Formula & Symmetry & System & Method & Remark & Calculated band gap [eV] & experiment \\
\hline
rock-salt sodium fluoride & Fm-3m, no. 225 & +1.5% (111) biaxial strain, out-of-plane dimension fixed & PBE & - & 5.96 & unstrained NaF (Fm-3m): band gap = 11.5 eV \\
orthorhombic AlGeTa$_2$ & Immm, no. 71 & in the Ta$_2$SiGe lattice & PBE & - & 0.00 & - \\
trigonal ordered CdS$_{0.75}$Se$_{0.25}$ & P3m1, no. 156 & - & SCAN & - & 1.18 & - \\
CsYOS & Pmm2 & - & HSE06@PBE & - & 2.40 & - \\
Tl6PSbO6 & Cm & - & HSE06@PBE & - & 1.06 & - \\
InCu7O4 & C2/m & - & PBEsol & - & 0.28 & - \\
cubic Pd$_5$Zr & F-43m, no. 216 & - & PBE & - & 0.00 & - \\
cubic GaLi$_2$Rh & F-43m, no. 216 & +3% (001) biaxial strain, out-of-plane dimension fixed & PBEsol & - & 0.00 & - \\
monoclinic ordered Ge$_{0.5}$Si$_{0.5}$O$_2$ & P2$_1$, no. 4 & +1.6% uniaxial strain parallel to [001] & PBE0@PBE & - & 6.88 & - \\
trigonal ordered In$_{0.5}$Al$_{0.5}$As$_{0.5}$Sb$_{0.5}$ & P3m1, no. 156 & - & r²SCAN & doubtful: so small a gap may close between the k-points & 0.03 & - \\
tetragonal bismuth thiophosphate & I-4, no. 82 & - & HSE03 & - & 1.35 & - \\
gallium arsenide & - & pressure: 4 GPa & GW (G0W0@PBEsol) & - & 1.32 & GaAs (F-43m) at ambient pressure: band gap = 1.4 eV (300 K) \\
monoclinic ordered Sn$_{0.5}$Ge$_{0.5}$S$_{0.25}$Se$_{0.5}$Te$_{0.25}$ & Pm, no. 6 & pressure: 1.5 GPa & rev-vdW-DF2 & - & 0.24 & - \\
trigonal BaCd$_2$P$_2$ & P-3m1, no. 164 & (11-20) biaxial strain, ε = -0.5% & PBE0 & - & 1.93 & unstrained BaCd2P2 (P-3m1): band gap = 1.46 eV (powder, photoluminescence) \\
GaSbSe3 & Pnma & - & r²SCAN0 & - & 2.17 & - \\
orthorhombic B$_2$ScTa & Pmn2$_1$, no. 31 & - & PBE & - & 0.00 & - \\